First-principles data

Formula; Symmetry; System; measured; Method; Volume [Å3/atom]
hcp scandium; P63/mmc; -4.5% uniaxial strain along [0001]; unstrained Sc (P63/mmc): volume 24.81 Å³/atom (diffraction); r²SCAN; 24.2
SrAl2Si2; P-3m1; -; -; r²SCAN; 22.6
TiMoN; R3m; -; -; RPBE; 12.5
defect chalcopyrite zinc gallium telluride; I-4; -; -; PBEsol; 29.6
Cu3Au-type ZrIr3; -; -1.5% biaxial strain in the (001) plane; unstrained ZrIr3 (Pm-3m): volume 15.33 Å³/atom (diffraction); PBEsol; 15.0
CsK2P; Fm-3m; -; -; PBEsol; 32.6
α-LiAlO2; R-3m; -; LiAlO2 (P41212): volume 10.43 Å³/atom (345 K, diffraction); PBEsol; 8.1
Hg2STe; P3m1; -; -; PBEsol; 30.0
BaHgO2; R-3m; -; BaHgO2 (P6322): volume 20.59 Å³/atom (diffraction); LDA; 21.9
AgAl; Pmmn; -; AgAl (R-3m): volume 17.18 Å³/atom (diffraction); PBE; 16.9
Cu3Au-type ScPt3; -; -; volume 15.45 Å³/atom (diffraction); PBEsol; 15.4
BN; Fmm2; +1% biaxial strain in the (010) plane; unstrained BN (F-43m): volume 5.91 Å³/atom (diffraction); rev-vdW-DF2; 9.2
cubic ceria; -; at 5 GPa; CeO2 (Fm-3m) at ambient pressure: volume 13.19 Å³/atom (295 K, diffraction); LDA; 12.6
ω-titanium; -; -; Ti (P63/mmc): volume 17.64 Å³/atom (diffraction); PET-OMAD-S (machine-learned potential); 16.5
brucite MgH2O2; P-3m1; -0.5% uniaxial strain along [11-20]; unstrained MgH2O2 (P-3m1): volume 8.15 Å³/atom (diffraction); PBE+D3(BJ); 7.9
LaMg2; Fd-3m; -; volume 28.14 Å³/atom (diffraction); PBE; 28.3